We ran PET-MAD-S 1.6 (machine-learned potential) on HfWSe4 (space group Pc) (remark: without LO-TO splitting) and found that its highest phonon wavenumber at q = 0 (without LO–TO splitting) is 266 cm-1.
We ran optB88-vdW on a sheet of ScSbSeTe2 (remark: without LO-TO splitting) and found that its highest phonon wavenumber at q = 0 (without LO–TO splitting) is 242 cm-1.
We ran PET-OMat-S (machine-learned potential) on Mn6AgAlC2 (space group P4/mmm) (remark: without LO-TO splitting) and found that its highest phonon wavenumber at q = 0 (without LO–TO splitting) is 670 cm-1.
We ran GGA-PBE on molybdenum monophosphide (space group I41md) (remark: without LO-TO splitting) and found that its highest phonon wavenumber at q = 0 (without LO–TO splitting) is 434 cm-1. In the lab, MoP (P-6m2) shows a highest zone-centre phonon of 409 cm⁻¹ (single crystal, Raman at room temperature).
We ran PET-OMAD-S (machine-learned potential) on VSi3C4 (space group P3m1) (remark: without LO-TO splitting) and found that its highest phonon wavenumber at q = 0 (without LO–TO splitting) is 884 cm-1.
We ran r²SCAN on rock-salt aluminium arsenide (remark: without LO-TO splitting) and found that its highest phonon wavenumber at q = 0 (without LO–TO splitting) is 176 cm-1. Experiment gives AlAs (zinc blende, F-43m) a highest zone-centre phonon of 363 cm⁻¹ (Raman).
When Fe3CoPdAu (space group Amm2) is calculated with PET-OMat-S (machine-learned potential) (remark: without LO-TO splitting), the highest phonon wavenumber at q = 0 (without LO–TO splitting) is 244 cm-1.
We ran MACE-MPA-0 (machine-learned potential) on MgCd2PAs (space group P3m1) (+3.6% uniaxial strain along [11-20]) (remark: without LO-TO splitting) and found that its highest phonon wavenumber at q = 0 (without LO–TO splitting) is 218 cm-1.
When CuZn3O4 (space group P3m1) is calculated with MACE-MPA-0 (machine-learned potential) (remark: without LO-TO splitting), the highest phonon wavenumber at q = 0 (without LO–TO splitting) is 491 cm-1.
When LiBSiO4 (space group I-4) is calculated with GGA-PBEsol (remark: without LO-TO splitting), the highest phonon wavenumber at q = 0 (without LO–TO splitting) is 975 cm-1.
We ran PET-OMAD-S (machine-learned potential) on BaSrTi2S6 (space group P-6m2) (remark: without LO-TO splitting) and found that its highest phonon wavenumber at q = 0 (without LO–TO splitting) is 410 cm-1.
We ran CHGNet 0.3.0 (machine-learned potential) on In2MnF4 (space group I4/mmm) (remark: without LO-TO splitting) and found that its highest phonon wavenumber at q = 0 (without LO–TO splitting) is 379 cm-1.